Crystal & Symmetry & System & Theory & Remark & Result & observed \\
\hline
Ga1 N2 Sc1 & P3m1, No. 156 & - & LDA & - & volume per atom 12.5 Å^3/atom & - \\
GaAl4N2As3 & I-4m2 & - & PBEsol & doubtful & hole effective mass m_h* harmonically averaged over directions 0.415 m0 & - \\
La2 Nb1 O8 Ta1 & C2, No. 5 & -0.8% (100) biaxial strain & TASK & - & average electron effective mass 3.13 m0 & - \\
CdIn2S4 & R3m & - & r2SCAN+D3(BJ) & - & calculated band gap E_g 0.00 eV & CdIn2S4 (Fd-3m): band gap = 2.2 eV (single crystal, 0 K, electrical measurements) \\
C₇H₃IN₄ & P2₁, No. 4 & pressure: 1.5 GPa & PET-OMAD-S+D3(BJ) (machine-learned potential) & - & lowest optical phonon frequency at Γ (imaginary shown as negative) -88.59 cm-1 & - \\
Fe1 Ni6 Zn1 & P4/mmm, No. 123 & - & PBEsol & - & formation energy -0.12 eV/atom & - \\
ZrNb2Ti3Ge2Si & Amm2 & +2.4% biaxial strain in the (010) plane & vdW-DF-cx & - & density of states within about 0.2 eV of the Fermi energy 0.349 states/eV per atom & - \\
Fe3 Ni1 & P2/m, No. 10 & [100] axis strained uniaxially by +2% & PBEsol & - & net spin moment 2.06 Bohr magnetons per atom & - \\
Ag4 Ca2 In3 Mg1 & P4̄m2, No. 115 & - & HSE06 & - & formation energy -0.24 eV/atom & - \\
Ag1 Bi2 Sn1 Te4 & P2/m, No. 10 & - & LAK & doubtful: it includes the strain energy of another functional's geometry & formation energy -0.04 eV/atom & - \\
N8 Si5 Sn1 & Pm, No. 6 & under +2.25% shear between [010] and [001] & GFN1-xTB (tight binding) & - & hole effective mass m_h* harmonically averaged over directions 2.177 m0; ΔE vs. the undeformed cell 1.090 meV atom⁻¹; shear stress 1.345 GPa & - \\
Nb1 Sn2 & P6₄22, No. 181 & - & r2SCAN & - & volume per atom 20.7 Å^3/atom & Nb1 Sn2 (Fddd): volume = 22.19 Å³/atom (diffraction) \\